First-principles data

Task: estimate the GGA-PBEsol result for KLaCrO3 (C2) (+2.4% biaxial strain in the (001) plane).
Answer: largest single-site spin moment (m_max) 2.504 Bohr magnetons, total energy per atom referenced to zero strain 10.25 meV/atom and direction-averaged in-plane stress σ_ip (positive for tension) 4.470 GPa

Measurements on unstrained CuWO4 (P-1) find an ordered moment of 0.67 μB (for Cu).
Task: estimate the MS2 result for CuWO4 (P-1) (+3% biaxial strain in the (010) plane).
Answer: largest single-site spin moment (m_max) 0.705 Bohr magnetons

Q: What does HSE give for a freestanding sheet of TiBr3 (on the lattice of TiCl3)?
A: The largest single-site spin moment (m_max) is 0.923 Bohr magnetons.

In the lab, SrRuO3 (Pnma) shows an ordered moment of 1.4 μB (for Ru, neutron powder diffraction).
Q: What does HSE give for SrRuO3 (I4/mcm)?
A: The largest single-site spin moment (m_max) is 1.437 Bohr magnetons.

Task: estimate the GGA-PBE result for Sc2Co21B6 (Fm-3m).
Answer: largest single-site spin moment (m_max) 1.640 Bohr magnetons

Task: estimate the GGA-PBE result for Nb3Fe2Ga6 (Pmmn).
Answer: largest single-site spin moment (m_max) 2.060 Bohr magnetons

Experimentally, RbNiCl3 (P63/mmc) has an ordered moment of 1.5 μB (hexagonal, for Ni, 4.2 K).
Task: estimate the r²SCAN result for RbNiCl3 (P6_3/mmc).
Answer: largest single-site spin moment (m_max) 1.573 Bohr magnetons

Q: What does GGA-PBEsol give for Na4CuPdF8 (P-1) (-1.2% biaxial strain in the (001) plane)?
A: The largest single-site spin moment (m_max) is 0.697 Bohr magnetons, the total energy per atom referenced to zero strain is 0.790 meV/atom and the direction-averaged in-plane stress σ_ip (positive for tension) is -0.839 GPa.

Q: What does PBE+U give for yavapaiite (KFeS2O8)?
A: The largest single-site spin moment (m_max) is 4.360 Bohr magnetons.

Task: estimate the HSEsol result for SrEuCuO4 (I4mm).
Answer: largest single-site spin moment (m_max) 5.874 Bohr magnetons

Q: What does PBE+U give for Mg3FeCr8O16 (Cm)?
A: The largest single-site spin moment (m_max) is 3.710 Bohr magnetons.

In experiments on unstrained BaMnO3 (hexagonal, P63/mmc), the ordered moment is 3 μB (for Mn, 1.8 K).
Task: estimate the GGA-PBEsol result for BaMnO3 (R3m) (+4.5% biaxial strain in the (0001) plane, other dimensions held).
Answer: largest single-site spin moment (m_max) 2.602 Bohr magnetons, total energy per atom referenced to zero strain 40.03 meV/atom and direction-averaged in-plane stress σ_ip (positive for tension) 10.55 GPa

Experimentally, unstrained TiFeO3 (ilmenite, R-3) has an ordered moment of 4 μB (for Fe).
Q: What does GGA-PBE give for TiFeO3 (R3c) (-0.5% biaxial strain in the (0001) plane)?
A: The largest single-site spin moment (m_max) is 3.415 Bohr magnetons, the total energy per atom referenced to zero strain is 0.517 meV/atom and the direction-averaged in-plane stress σ_ip (positive for tension) is -1.383 GPa.

Task: estimate the GGA-PBE result for MnCo4In (P6_3mc).
Answer: largest single-site spin moment (m_max) 3.470 Bohr magnetons

Task: estimate the PBE0 result for Cs2MnF6 (Fm-3m).
Answer: largest single-site spin moment (m_max) 2.879 Bohr magnetons

Task: estimate the LDA+U result for NaGdO2 (I41/amd) (+2% biaxial strain in the (001) plane).
Answer: largest single-site spin moment (m_max) 6.862 Bohr magnetons

Q: What does PBE+U give for Na2Ca2V3O10 (I4/mmm)?
A: The largest single-site spin moment (m_max) is 0.440 Bohr magnetons.

Q: What does PBE+U give for EuY2S4 (I-42d)?
A: The largest single-site spin moment (m_max) is 6.710 Bohr magnetons.

Q: What does GGA-PBE give for Sc3V2Si3 (P6_3/mcm)?
A: The largest single-site spin moment (m_max) is 0.000 Bohr magnetons.

Task: estimate the r²SCAN result for LiCrAs2O7 (C2).
Answer: largest single-site spin moment (m_max) 2.850 Bohr magnetons

Task: estimate the AM05 result for MnSe (F-43m) (spins alternating (001) planes).
Answer: largest single-site spin moment (m_max) 3.955 Bohr magnetons

Q: What does GGA-PBE give for Y2FeIn (P6_3cm)?
A: The largest single-site spin moment (m_max) is 1.780 Bohr magnetons.

Q: What does r²SCAN give for CsRb2V2F9 (P63/mmc)?
A: The largest single-site spin moment (m_max) is 1.870 Bohr magnetons.

Q: What does HSE give for Mo3CrN4 (C2/m) (+1% uniaxial strain along [0001])?
A: The largest single-site spin moment (m_max) is 2.265 Bohr magnetons.